Calculated properties

Task: estimate the PET-MAD-S 1.6 (machine-learned potential) result for In4Ga2As3Sb3 (Cm).
Answer: volume 29.6 Å3/atom

Q: What does PBE+D3(BJ) give for Sb2S3 (C2/m, No. 12)?
A: The volume is 23.8 Å3/atom.
When Sb2S3 (Pnma) is measured, the volume is 24.25 Å³/atom (diffraction).

Q: What does rev-vdW-DF2 give for ordered W0.5Mo0.5Te2 (C2/m, No. 12)?
A: The volume is 25.4 Å3/atom.

Task: estimate the MACE-MPA-0 (machine-learned potential) result for NaLi2N3C3O3 (Cm).
Answer: volume 13.2 Å3/atom

Task: estimate the r2SCAN meta-GGA result for CuNiS2 (P3m1, No. 156).
Answer: volume 15.6 Å3/atom

Q: What does MACE-MPA-0+D3(BJ) (machine-learned potential) give for Zn2GaIn3O8 (R-3m, No. 166)?
A: The volume is 12.4 Å3/atom.

Q: What does DFT (PBEsol) give for Ga2NP (Pmn21, No. 31)?
A: The volume is 15.3 Å3/atom.

Task: estimate the DFT (PBE) result for In3Al3P2As4 (C222, No. 21).
Answer: volume 25.3 Å3/atom

Task: estimate the DFT (PBE) result for PdNi2 (P-3m1, No. 164).
Answer: volume 12.6 Å3/atom

Task: estimate the PET-OMat-S (machine-learned potential) result for CaB6 (Pm-3m, No. 221).
Answer: volume 10.2 Å3/atom
In the lab, it shows a volume of 10.17 Å³/atom (diffraction).

Q: What does DFT (PBE) give for LaYCl6 (P-6, No. 174)?
A: The volume is 25.9 Å3/atom.

Q: What does DFT (PBE) give for Al5GaAs6 (P31m, No. 157) (remark: doubtful)?
A: The volume is 23.5 Å3/atom.

Q: What does PET-MAD-S 1.6 (machine-learned potential) give for IrSi (P213, No. 198)?
A: The volume is 13.3 Å3/atom.
Experimentally, IrSi (Pnma) has a volume of 13.99 Å³/atom (diffraction).

Task: estimate the PET-OMAD-S (machine-learned potential) result for L12 Au3Li.
Answer: volume 15.8 Å3/atom
Experimentally, it has a volume of 15.68 Å³/atom (diffraction).

Task: estimate the DFT (PBE) result for K2WBr6 (Fm-3m, No. 225).
Answer: volume 32.6 Å3/atom

Task: estimate the DFT (PBEsol) result for PtNiSi2 (Pmn21).
Answer: volume 13.4 Å3/atom

Task: estimate the DFT (PBEsol) result for CoNiAs2 (P-3m1, No. 164).
Answer: volume 13.8 Å3/atom

Task: estimate the PET-MAD-S 1.6 (machine-learned potential) result for ordered Sc0.5In0.5N (P3m1, No. 156).
Answer: volume 15.0 Å3/atom

Task: estimate the optB88-vdW result for zinc-blende SnC (F-43m).
Answer: volume 17.0 Å3/atom

Q: What does DFT-LDA give for MgTiO3 (P4mm, No. 99)?
A: The volume is 11.7 Å3/atom.
As measured, MgTiO3 (R-3) has a volume of 10.25 Å³/atom (diffraction).

Q: What does DFT (PBE) give for WMoN (P2/m, No. 10)?
A: The volume is 12.2 Å3/atom.

Task: estimate the DFT (PBEsol) result for HfFeGe (P-62m, No. 189).
Answer: volume 14.7 Å3/atom

Q: What does MACE-MPA-0 (machine-learned potential) give for SnSi3 (P1) (remark: doubtful)?
A: The volume is 21.3 Å3/atom.

Task: estimate the PET-OMat-S (machine-learned potential) result for TiCrC2 (R-3m).
Answer: volume 9.3 Å3/atom

Task: estimate the PBE+D3(BJ) result for BiSbSeTe2 (R3m, No. 160).
Answer: volume 30.6 Å3/atom

Task: estimate the r2SCAN meta-GGA result for ordered InSb0.75As0.25 (P-43m, No. 215).
Answer: volume 33.5 Å3/atom

Q: What does DFT (PBEsol) give for CsNbF6 (R-3, No. 148)?
A: The volume is 18.7 Å3/atom.
In the lab, it shows a volume of 18.22 Å³/atom (diffraction).

Q: What does DFT (PBEsol) give for Nb2CN (P4/mmm, No. 123)?
A: The volume is 10.8 Å3/atom.

Task: estimate the PET-OMat-S (machine-learned potential) result for Te (P4/mmm, No. 123).
Answer: volume 32.9 Å3/atom
In the lab, Te (P3121) shows a volume of 33.99 Å³/atom (diffraction).

Task: estimate the DFT (PBE) result for CdIn3 (P63/mmc).
Answer: volume 26.3 Å3/atom

Q: What does DFT (PBE) give for HfWO4 (Pc, No. 7)?
A: The volume is 11.1 Å3/atom.

Task: estimate the DFT (PBEsol) result for Ge2SiN4 (R3m, No. 160).
Answer: volume 9.4 Å3/atom